Calculated properties

We ran hybrid DFT (HSE06) on carborundum (space group P3m1, No. 156) ((11-20) plane strained biaxially by -2%) and found that its electron band mass is 0.35 m_0. When unstrained SiC (alpha, wurtzite, P63mc) is measured, the electron mass is 0.6 m_e (300 K).
When MgCo2F6 (space group P-31m) is calculated with CHGNet 0.3.0 (machine-learned potential) (remark: doubtful: it relaxed to a cell whose proportions differ from the given one's by over 8%), the shear modulus (VRH average) is 20.45 GPa, the E_VRH is 55.04 GPa, the stiffness matrix element C11 is 87.45 GPa, the stiffness matrix element C12 is 49.66 GPa, the stiffness matrix element C13 is 47.88 GPa and the stiffness matrix element C33 is 73.00 GPa.
We ran DFT-PBEsol on Ce2Se2BrCl (space group P-4m2, No. 115) (uniaxial strain ∥ [001]: -2%) and found that its mean ε_trans is 0.528 %.
When Rh7Co (space group Fm-3m, No. 225) is calculated with DFT (r2SCAN) (remark: not the ground state), the N(E) within ~0.2 eV of EF is 1.125 states/eV per atom, the spin polarization near EF is -7.96 % and the largest on-site spin moment is 2.294 Bohr magnetons.
When RuCoAg2Al6 (space group P3m1, No. 156) is calculated with SevenNet-0 (machine-learned potential), the bulk elastic modulus is 123 GPa.
When Cr3Co (space group Pm-3n, No. 223) (uniaxial strain ∥ [001]: -1.6%) is calculated with DFT (r2SCAN) (remark: doubtful), the cell volume per atom is 11.1 A^3/atom.
When LaAuAl (space group P-6m2, No. 187) is calculated with rev-vdW-DF2, the formation energy from the elements is -0.74 eV per atom.
When CaRuFeP2 (space group I-4m2, No. 119) is calculated with DFT (r2SCAN), the N(E) within ~0.2 eV of EF is 0.331 states/eV per atom, the shear modulus (VRH average) is 80.21 GPa, the E_VRH is 188.8 GPa, the stiffness matrix element C11 is 290.9 GPa, the stiffness matrix element C12 is 99.66 GPa and the stiffness matrix element C13 is 47.68 GPa.
When chromous sulfide (space group P6_3/mmc, No. 194) is calculated with BEEF-vdW, the magnetic moment per atom is 0.00 μB/atom.
We ran hybrid DFT (HSE06) on La3Cu3Sb4 (space group I-43d) and found that its absorption edge at α = 10 μm⁻¹ is 1.347 eV, its 589 nm reflectivity is 54.42 %, its n(589 nm) is 4.615, its k at 589 nm is 2.996, its n(193 nm) is 1.175 and its k at 193 nm is 2.375.
We ran MACE-MPA-0 (machine-learned potential) on PdNiCuSn (space group Pmmm, No. 47) and found that its cell volume per atom is 14.5 A^3/atom.
When Cu3VSSe3 (space group R3m, No. 160) is calculated with DFT-PBEsol, the bulk elastic modulus is 44 GPa.
We ran rVV10 on PbSi7C2 (space group Cm, No. 8) (remark: doubtful: it includes the strain energy of another functional's geometry) and found that its formation energy from the elements is 0.36 eV per atom.
We ran DFT (r2SCAN) on Ir2Bi5O12 (space group C2/m, No. 12) ([001]–[010] shear strain: +0.75%) and found that its calculated band gap is 0.00 eV.
We ran RPA@r²SCAN on Mn5Pd (space group P-62m) and found that its formation energy from the elements is 0.03 eV per atom.
We ran DFT-PBEsol on Fe5Co6Ga (space group Cmmm, No. 65) and found that its wavenumber of the lowest-lying optical phonon at the Brillouin zone centre (negative if imaginary) is 116.5 cm-1.
When K2SeCl2Br4 (space group I4/m, No. 87) is calculated with hybrid DFT (HSE06), the unit cell dimension a is 7.355 Å, the lattice constant c is 10.52 Å, the calculated density is 3.197 g/cc and the nearest-neighbor distance averaged over all atoms is 2.707 Å.
When SrBa3Ti4O12 (space group Amm2) is calculated with MACE-MPA-0+D3(BJ) (machine-learned potential), the cell volume per atom is 12.8 A^3/atom.
We ran hybrid DFT (HSE06) on CaY2Au2AgIn3 (space group Amm2, No. 38) and found that its calculated band gap is 0.00 eV.
We ran PET-OMAD-S (machine-learned potential) on ditantalum boride (space group I4/mcm, No. 140) and found that its cell volume per atom is 13.4 A^3/atom. As measured, it has a volume of 13.56 Å³/atom (diffraction).
We ran r²SCAN+rVV10 on carbon (space group R-3m, No. 166) and found that its unit cell dimension a is 2.455 Å, its lattice constant c is 20.52 Å, its calculated density is 2.235 g/cc, its nearest-neighbor distance averaged over all atoms is 1.418 Å, its distance from carbon to the closest atom in its first coordination shell is 1.418 Å and its maximum first-shell bond length around carbon is 1.418 Å. Experimentally, C (hex, P63/mmc) has a density of 2.26 g/cm³.
We ran hybrid DFT (HSE06) on Ta2GaC MAX phase (space group P63/mmc) (+2% biaxial strain in the (0001) plane) and found that its N(E) within ~0.2 eV of EF is 0.319 states/eV per atom.
We ran LAK on scheelite-type calcium molybdenum oxide (space group I4_1/a, No. 88) ((100) plane strained biaxially by +1.6%) and found that its electron band mass is 2.48 m_0.
We ran r²SCAN+D3(BJ) on Al2SeS (space group R3m, No. 160) and found that its calculated density is 2.951 g/cc, its nearest-neighbor distance averaged over all atoms is 2.373 Å, its unit cell dimension a is 3.647 Å, its lattice constant c is 24.18 Å and its average nearest-neighbor distance at the 4-coordinate Al site is 2.423 Å.